DFT results

hexagonal YGa2 (space group P6/mmm, hexagonal)
functional: PET-MAD-S 1.6 (machine-learned potential)
V/N: 20.7 Å³ per atom
expt.: volume = 21.10 Å³/atom (diffraction)

BiSbSe3 (space group R3m), -0.5% biaxial strain in the (0001) plane
functional: rVV10
V/N: 29.1 Å³ per atom

trigonal ScIn3Al2N6 (space group P3m1, trigonal), +4.5% uniaxial deformation along [0001]
functional: PBEsol
V/N: 13.9 Å³ per atom

rhombohedral ordered KCl0.5Br0.5 (space group R-3m, rhombohedral), (0001)-plane biaxial strain: +0.8%
functional: PBE
V/N: 35.2 Å³ per atom